DFT results

When YFe4B4 (P42/n) is calculated with PBE, the maximum spin magnetic moment on a single atom is 0.220 Bohr magnetons. When LiMg2Ga (Fm-3m, cubic) is calculated with LAK, the volume per atom is 18.3 Å^3/atom. As measured, it has a volume of 17.72 Å³/atom (diffraction).